First-principles data

According to PET-MAD-S 1.6 (machine-learned potential), LaPd3Sn (Imma) has an atomic volume of 20.7 Å3/atom.
According to LDA, a Li-for-Au substitution (Li_{Au}) (next to 10 Au and 2 Sn) in Au₅Sn (No. 155) (sublattice concentration 1/20) has a density of states within about 0.4 eV of the Fermi energy of 0.282 states/eV per atom.
At the PET-OMat-S (machine-learned potential) level, a Pt-for-Rh substitution (Pt_{Rh}) in C15 LuRh₂ (sublattice concentration 1/16) shows a substitution energy E_sub of -0.57 eV.
At the mBEEF level, In3TeSeS2 (P-1) (remark: doubtful: it includes the strain energy of another functional's geometry) shows a ΔE_mix vs. C2/m In₃Se₂S₂ and C2/m In₃Te₂S₂ of 5.127 meV per atom.
According to LDA, an Ag-for-Si substitution (Ag_{Si}) in fluorite-type NiSi₂ (sublattice concentration 1/16) has a density of states within about 0.4 eV of the Fermi energy of 0.260 states/eV per atom.
According to PBEsol, Ti₃Ru₂Sn₃ (No. 189) has a bulk modulus of 144 GPa.
According to HSE06, Rb₅KAsBi (No. 156) has an atomic volume of 47.1 Å3/atom.
At the PBEsol level, ZnP₂ (No. 33) shows a calculated energy band gap of 1.33 eV. When ZnP2 (P41212) is measured, the band gap is 2.18 eV (single crystal, 293 K).
At the r2SCAN+rVV10 level, the BaLaNO (112̄0) surface (No. 160) (t_film = 5.7 Å) shows a valence band maximum below the vacuum level of 2.25 eV.
At the SOGGA level, an Ag-for-Au substitution (Ag_{Au}) (4-fold site) in La₂IrAu₃Al₄ (No. 21) (sublattice concentration 1/9) shows a substitution energy E_sub of 0.78 eV.
According to LDA, IrRh₅Pt₂Al₈ (No. 69) (remark: doubtful: it includes the strain energy of another functional's geometry) has a ΔE_mix vs. Pmmm Rh₃PtAl₄ and Pmmm Ir₃PtAl₄ of -2.318 meV per atom.
At the MS0 level, CdAl₄As₂P₂S (No. 6) shows an onset of the high-absorption region (α ≥ 10/μm) of 3.575 eV, an optical reflectivity at a wavelength of 589 nm of 23.32 %, a refractive index at 589 nm of 2.868, an absorption index k at 589 nm of 0.000, a refractive index at 193 nm of 1.870 and an absorption index k at 193 nm of 2.572.
According to r2SCAN, the Sr₂NbO₄ (1 0 0) surface (No. 139) (t_film = 8.0 Å) has an average nearest-neighbor distance of 2.120 Å, a slab thickness between the outermost nuclei of 6.281 Å and a min. internuclear distance of 1.938 Å.
According to r2SCAN+D3(BJ), a sheet of ZrTiI₄ (No. 8) (number of layers: 2) (remark: doubtful) has a CBM depth below vacuum of 3.96 eV.
According to HSE06, the Fe₈Pt (1 0 0) surface (No. 139) (t_film = 12.8 Å) has a density of states within about 0.2 eV of the Fermi energy of 0.341 states/eV per atom, a near-E_F spin polarization of -39.73 % and a largest single-site spin moment (m_max) of 3.336 Bohr magnetons.
At the r2SCAN level, a (001) film of VSiO₃ (≈10-Å-thick layer with the outermost O substituted by Se, indices in the ordered crystal's lattice basis) shows a CBM depth below vacuum of 4.77 eV.